{"formula": "In2Ga3AlP6", "sg": "Cm", "case": "at 3 GPa", "xc": "PET-OMAD-S (machine-learned potential)", "volume per atom [Å³ per atom]": 19.2}
{"formula": "L11 CuPt", "xc": "EAM (force field)", "volume per atom [Å³ per atom]": 12.8}
{"formula": "PdPt2", "sg": "P-3m1", "xc": "PET-OMat-S (machine-learned potential)", "volume per atom [Å³ per atom]": 15.5}
{"formula": "WO3", "sg": "P4/nmm", "case": "-3% biaxial strain in the (110) plane", "xc": "DFT-PBE", "volume per atom [Å³ per atom]": 13.6, "lab value": "unstrained WO3 (P4/nmm): volume 13.83 Å³/atom (diffraction)"}
{"formula": "LaYTi2O6", "sg": "P-3m1", "xc": "DFT-PBE", "volume per atom [Å³ per atom]": 13.7}
{"formula": "face-centered cubic barium metal", "xc": "DFT-r2SCAN", "volume per atom [Å³ per atom]": 67.6, "lab value": "Ba (Im-3m): volume 62.50 Å³/atom (5 K, diffraction)"}
{"formula": "MoSTe", "sg": "R3m", "xc": "rev-vdW-DF2", "volume per atom [Å³ per atom]": 21.0}
{"formula": "ordered Ba0.5Sr0.5ZrO3", "sg": "Amm2", "case": "uniaxial strain ∥ [001]: -1.2%", "xc": "rigid-ion Morse (force field)", "remark": "doubtful", "volume per atom [Å³ per atom]": 14.5}
{"formula": "SnO2 (stannic oxide)", "sg": "P63/mmc", "xc": "AM05", "volume per atom [Å³ per atom]": 28.8, "lab value": "SnO2 (P42/mnm): volume 11.92 Å³/atom (diffraction)"}
{"formula": "InGa2PAs2", "sg": "P3m1", "case": "uniaxial strain ∥ [1-100]: -2.4%", "xc": "DFT-PBE", "volume per atom [Å³ per atom]": 24.3}
{"formula": "PdCoOSe", "sg": "R3m", "xc": "DFT-PBE", "volume per atom [Å³ per atom]": 14.5}
{"formula": "WSiC2", "sg": "P3m1", "case": "(0001) plane strained biaxially by +1%", "xc": "DFT-PBEsol", "volume per atom [Å³ per atom]": 11.6}
{"formula": "NaZnCO3F", "sg": "P-6m2", "xc": "DFT (LDA)", "volume per atom [Å³ per atom]": 10.6}
{"formula": "AuCuO", "sg": "Cmme", "xc": "DFT (LDA)", "volume per atom [Å³ per atom]": 14.3}
{"formula": "ordered In0.5Ga0.5P0.5Sb0.5", "sg": "Pmm2", "case": "(001) plane strained biaxially by +1%", "xc": "DFT-PBEsol", "volume per atom [Å³ per atom]": 27.1}
{"formula": "stannite Cu2HgGeS4", "sg": "I-42m", "case": "uniaxial strain ∥ [110]: +0.75%", "xc": "SevenNet-0+D3(BJ) (machine-learned potential)", "volume per atom [Å³ per atom]": 19.7, "lab value": "unstrained Cu2HgGeS4 (I-42m): volume 19.84 Å³/atom (diffraction)"}